At the HSE12 level, VFeSb (P63/mmc) (remark: doubtful) shows a net magnetization of 2.00 μB per atom. According to r2SCAN meta-GGA, In1 Ni1 Pd1 (P4/nmm, No. 129) (keeping the PdNiGe lattice) has a lowest zone-center optical phonon frequency (negative if imaginary) of 65.89 1/cm. According to DFT (PBEsol), Ge1 Pt2 Si1 Ti2 (R3m, No. 160) ((0001) in-plane biaxial strain of -2%) has an E_strained − E_unstrained of 13.91 meV per atom and a mean in-plane stress σ∥ (positive = tensile) of -6.678 GPa. At the GFN1-xTB (tight binding) level, Al2 As1 P1 (R-3m, No. 166) (remark: without LO-TO splitting) shows a top zone-centre optical mode of 277 1/cm. At the DFT (PBEsol) level, Cd3 Hg1 O4 (Pmmm, No. 47) shows a lowest zone-center optical phonon frequency (negative if imaginary) of 71.98 1/cm. At the DFT (PBEsol) level, C2 Ga1 V4 Zn1 (P-6m2, No. 187) (keeping the MgV4GaC2 lattice) shows an electrical resistivity at 300 K of 41.8 μΩ cm. According to DD-RSH-CAM, RbGaBr3 (C2/m) has a theoretical E_gap of 5.83 eV. At the PET-OMAD-S (machine-learned potential) level, Cd2Zn4S3Se3 (P3m1) shows an atomic volume of 22.5 A^3/atom. At the TPSS level, ZnMoPt6 (P4/mmm) (remark: doubtful: it includes the strain energy of another functional's geometry) shows a formation energy from the elements of -0.34 eV/atom. At the DFT (PBEsol) level, AuCrO2 (R-3m) (remark: not the ground state; without LO-TO splitting) shows a top zone-centre optical mode of 614 1/cm. At the r2SCAN meta-GGA level, c-boron monophosphide (uniaxial strain ∥ [110]: -1%) shows an atomic volume of 11.6 A^3/atom. When unstrained BP (F-43m) is measured, the volume is 11.77 Å³/atom (diffraction). At the r2SCAN-L level, tin monophosphide (R3m, No. 160) shows a density of electronic states g(E) within roughly 0.2 eV on either side of the Fermi level of 0.038 states/eV per atom. According to DFT (PBEsol), As2 Sn2 Te5 (Cm, No. 8) has a formation energy from the elements of -0.08 eV/atom. At the r2SCAN meta-GGA level, Pt2 Sn1 Y1 (Fm-3m, No. 225) shows a ρ of 12.75 g/cm3, an average nearest-neighbor distance of 2.935 Å, a lattice parameter along the a axis of 6.778 Å and a mean bond length between the Pt site and its 14 nearest neighbours of 3.130 Å. According to DFT (PBEsol), Nb2 W1 Zn1 (P4/mmm, No. 123) has an atomic volume of 16.1 A^3/atom. According to PET-MAD-S 1.6 (machine-learned potential), Cu1 Ga1 N1 Sr1 (P4/nmm, No. 129) has an atomic volume of 17.2 A^3/atom. According to HSE06 hybrid DFT, Au1 Ba2 Cu1 O4 (P4/mmm, No. 123) has an elastic modulus C33 of 122.8 GPa, an elastic modulus C44 of 20.42 GPa, a largest atomic spin magnetic moment of 0.605 μB, a Voigt-Reuss-Hill Poisson ratio ν_VRH of 0.217, a polycrystalline longitudinal sound velocity of 3.308 km/s and a vt (polycrystal) of 1.990 km/s. According to DFT-LDA, Li1 Rh1 S2 (P-3m1, No. 164) has a directionally averaged hole effective mass (harmonic mean) of 1.093 m0, an isotropic shear modulus μ (Hill approximation) of 44.38 GPa, an E_Hill of 112.5 GPa, an elastic modulus C11 of 187.9 GPa and an elastic modulus C12 of 68.55 GPa. At the optB86b-vdW level, Rh3 W1 (P63/mmc, No. 194) shows a density of electronic states g(E) within roughly 0.4 eV on either side of the Fermi level of 0.723 states/eV per atom. At the PET-OMat-S (machine-learned potential) level, F1 Ge1 La1 N2 (Cmcm, No. 63) (uniaxial strain ∥ [100]: -0.8%) shows an atomic volume of 16.2 A^3/atom. At the DFT (PBEsol) level, Ag2 As1 S3 (Imm2, No. 44) ((100) in-plane biaxial strain of -4.5%) shows a lowest zone-center optical phonon frequency (negative if imaginary) of 40.42 1/cm. At the HSE06 hybrid DFT level, Cu4 Mg1 P2 (P42/mnm, No. 136) shows an atomic volume of 13.9 A^3/atom. At the DFT (PBEsol) level, Al3 Ga1 In1 Sb5 (R3m, No. 160) shows an incompressibility of 51 GPa. According to r2SCAN+SOC, Cs2SeF2Cl4 (I4/mmm) has an atomic volume of 29.1 A^3/atom.